## Pb2Bi2Po2S3 (#164)
r2SCAN+rVV10 results
crystal density: 8.27 g/cc
energy relative to competing phases: 1 meV/atom
E_coh per atom: 3.25 eV atom⁻¹

## SrY2F8 (C2/m)
HSE06 results
calculated smallest direct gap: 9.86 eV

## CaCuBi (#194)
r2SCAN results
enthalpy of formation: -0.6 eV atom⁻¹

## SrCo2Ge2 (#139)
r2SCAN results
V/N: 18 Å^3/atom

## nickel tellurite (#62)
HSEsol results
magnetic moment: 0.0 Bohr magnetons per atom

## half-Heusler ZrPdPb (#216)
HSE06 results
calculated smallest direct gap: 1.39 eV

## In2SnBi2 (C2/m)
r2SCAN+rVV10 results
crystal density: 8.60 g/cc
energy relative to competing phases: 91 meV/atom
E_coh per atom: 2.71 eV atom⁻¹
electronic density of states at the Fermi level N(E_F): 0.43 per eV per atom

## K3AlSb2 (#72)
r2SCAN results
crystal density: 2.84 g/cc
energy relative to competing phases: -16 meV/atom
E_coh per atom: 2.45 eV atom⁻¹

## scheelite-type calcium molybdate (#88)
AFQMC on cohesion (with the RPA's size correction) results
AFQMC cohesive energy: 5.88 eV atom⁻¹
fraction of the cohesive energy due to electron correlation: 48.9 %

## iron tellurate (#60)
r2SCAN+U results
compression modulus: 201 GPa

## V2CAs (#194)
r2SCAN results
compression modulus: 215 GPa

## Sc6Ni2In(100) slab (#71), spin-unpolarized
r2SCAN results
work function: 2.9 eV

## NdCI (C2/m), (001) surface
r2SCAN+rVV10 results
specific surface energy: 0.1 J m-2

## ZrIrBi (#216)
the RPA on a second structure type (on r2SCAN's orbitals) results
relative energy ΔE of the PbFCl structure type (RPA): 238 meV/atom
absolute energy difference with respect to the PbFCl-type polymorph in the random-phase approximation: 238 meV/atom

## AgVP2S6 (#1)
r2SCAN+rVV10 results
modulus of rigidity: 19 GPa
elastic modulus (E): 48 GPa

## Ca2LaTaO6 (#4)
r2SCAN results
V/N: 14 Å^3/atom

## Cs2Na4Zn2O5 (#136)
r2SCAN+rVV10 results
crystal density: 4.32 g/cc
energy relative to competing phases: 41 meV/atom
E_coh per atom: 3.30 eV atom⁻¹

## tellurium dibromide (#1), scheme: MBD, parts: chains
HSE06+MBD results
HSE06+MBD chain binding energy: 104 meV/Å

## tetragonal SiS2 (I-42d)
r2SCAN+rVV10 results
V/N: 22 Å^3/atom
measured: volume 21.34 Å³/atom (diffraction)

## CaAuBi (#186)
r2SCAN results
crystal density: 9.43 g/cc
energy relative to competing phases: 48 meV/atom
E_coh per atom: 3.35 eV atom⁻¹
electronic density of states at the Fermi level N(E_F): 0.05 per eV per atom

## Zn2SnGeP4 (#82)
HSE06 results
calculated smallest direct gap: 2.02 eV

## CaNi2Ge2 (#139)
r2SCAN results
V/N: 16 Å^3/atom

## BiNb2O6F (#74)
HSE06 under pressure (with r2SCAN's cells and pressures) results
HSE06 volume deformation potential of the minimum direct band gap: -2.09 eV

## LiBeAsO4 (#146)
HSE06 results
calculated smallest direct gap: 6.48 eV

## Ag2ZnGeTe4 (I-4)
r2SCAN results
compression modulus: 46 GPa

## Y12Co6Cu (Im-3)
r2SCAN results
compression modulus: 50 GPa

## Cs2HfO3 (#63)
r2SCAN results
compression modulus: 48 GPa

## Li2MgGeO4 (Pmn21), (010) surface
r2SCAN results
IP: 6.5 eV

## Li2MgSnSe4 (#82), element: Li
r2SCAN results
average binding energy per Li atom in the voids: 1.20 eV
mean lithium intercalation potential: 1.20 V
volumetric strain ΔV/V_0 due to filling with Li: 17.6 %
lithium uptake in atoms per formula unit: 2
E_hull of the Li-filled phase (that phase excluded from the hull): 120 meV/atom

## Ba4FeNbO8(100) slab (#65)
r2SCAN results
IP: 2.5 eV

## Gd5Au2Te (#140)
HSE06 results
calculated band-gap energy: 0.0 eV

## Mg2Si2AsP3(11-1) slab (#5)
r2SCAN results
specific surface energy: 0.9 J m-2